Simulation summary

Cu$_{2}$S$_{3}$SeSiZn (010) surface (Cm, no. 8), 3.7 Å thick film; HSE06 hybrid DFT; ionisation energy 6.29 eV
Nb$_{2}$PtS$_{10}$Sn$_{2}$ (Cm, no. 8), 2D slab, 2-layer; DFT-LDA; ionisation energy 6.03 eV
Ba$_{2}$CaO$_{6}$Te, slab cut parallel to the (110) plane, t ≈ 12 Å, outermost O atoms replaced with Se; SCAN+rVV10; ionisation energy 4.96 eV
AgC$_{2}$Na (110) surface (P4/mmm, no. 123), 15.8 Å thick film; r2SCAN meta-GGA; ionisation energy 5.29 eV
PbO2 (Pnma), (100) surface, 4.1 Å film; r2SCAN meta-GGA; ionisation energy 7.32 eV
InSbS4 (P2/m), sheet, 2 layers; r2SCAN-L; ionisation energy 6.43 eV
orthorhombic CaO$_{3}$Pb (001) surface, 8.5 Å thick film; r2SCAN meta-GGA; ionisation energy 6.28 eV
CdHg$_{2}$Se$_{5}$Zn$_{2}$ (100) surface (I$\bar{4}$m2, no. 119), 8.3 Å thick film; r2SCAN+D4; ionisation energy 5.62 eV
Bi$_{2}$Cs$_{2}$HgRb$_{2}$ (11$\bar{2}$0) surface (R$\bar{3}$m, no. 166), 12.7 Å thick film; DFT (PBEsol); ionisation energy 2.72 eV
LiNbWO6 (P-421m), (100) surface, 7.0 Å film; optPBE-vdW; ionisation energy 7.93 eV
Te$_{2}$W, selenium substituting for tellurium in a sheet, x_Se = 4.17%; DFT-LDA; ionisation energy 5.03 eV
SrGe2P2 (R-3m), sheet, 1 layer; r2SCAN+rVV10; ionisation energy 4.89 eV
Cd$_{3}$PbS$_{4}$ (010) surface (Cm, no. 8), 10.5 Å thick film; DFT-LDA; ionisation energy 5.43 eV
KTe (11$\bar{2}$0) surface (P6$_{3}$/mmc, no. 194), 13.9 Å thick film; DFT-LDA; ionisation energy 3.91 eV
Ba$_{2}$CdP$_{2}$ (100) surface (Cmc2$_{1}$, no. 36), 8.9 Å thick film; HSE06 hybrid DFT; ionisation energy 3.53 eV
AlMo$_{2}$N$_{4}$W (11$\bar{2}$0) surface (P3m1, no. 156), 5.9 Å thick film; r2SCAN+SOC; ionisation energy 3.93 eV
ceria (CeO$_{2}$), (111)-oriented surface, 12.5 Å thick film; DFT (PBEsol); ionisation energy 6.32 eV; vs measured: CeO2 (Fm-3m): ionisation energy 7.7 eV (film, (111) face, photoelectron spectroscopy)
F$_{6}$NaRh (001) surface (Fm$\bar{3}$m, no. 225), 8.3 Å thick film; HSE06 hybrid DFT; ionisation energy 9.55 eV
PbSSeSn (11$\bar{2}$0) surface (R3m, no. 160), 6.3 Å thick film; DFT (PBEsol) (remark: doubtful: the cells may differ in a second way, such as a distortion that only some of them made, so their differences needn't come from the stated change); ionisation energy 4.32 eV
orthorhombic FeLuO$_{3}$ (100) surface (Pnma, no. 62), 11.0 Å thick film; r2SCAN meta-GGA; ionisation energy 4.92 eV
Ag$_{2}$GeTe$_{3}$ (010) surface (Cmc2$_{1}$, no. 36), 11.4 Å thick film; SCAN+rVV10; ionisation energy 5.14 eV
As$_{2}$O$_{3}$, silicon substituting for arsenic (site 2 of 2) in a sheet, 1/8 substitution; HSE06 hybrid DFT (remark: doubtful); ionisation energy 5.55 eV
Br$_{5}$SbSr$_{4}$ (010) surface (C2/m, no. 12), 4.6 Å thick film; HSE06 hybrid DFT; ionisation energy 4.57 eV
Sn2Ge3C (Imm2), (100) surface, 3.9 Å film; r2SCAN meta-GGA; ionisation energy 4.84 eV